## CuSrBaGe (11-20) surface (space group No. 160), 10.8 Å thick film
HSE06 results
N(E) within ~0.2 eV of E$_{F}$: 0.411 states/eV per atom

## CrNa$_{3}$H$_{6}$ (space group No. 148)
optPBE-vdW results
largest on-site spin moment: 2.839 μB

## ScKO$_{2}$ (11-20) surface (space group No. 194), 8.0 Å thick film
HSE06 results
average nearest-neighbour interatomic distance: 2.177 Å
slab thickness d between the centres of the outermost atoms: 7.908 Å
min. internuclear distance: 1.977 Å

## RuCeSiH (space group No. 129)
r2SCAN results
calculated bandgap: 0.00 eV
lab value: band gap = 0 eV (a metal, no gap)

## TlAsF$_{6}$ (11-20) surface (space group No. 148), 7.6 Å thick film
PBEsol results
CBM depth below vacuum: 4.45 eV

## CuNi$_{2}$Ti (100) surface (space group No. 59), 8.3 Å thick film
optPBE-vdW results
remark: doubtful: it includes the strain energy of another functional's geometry
surface energy per unit area: 1.95 J m⁻²

## MoReSe4 (space group Cm)
r2SCAN+D3(BJ) results
V/N: 20.3 Å^3/atom

## Ag$_{3}$RbTe$_{2}$ (space group No. 164)
r2SCAN results
cell parameter a: 5.915 Å
c: 7.245 Å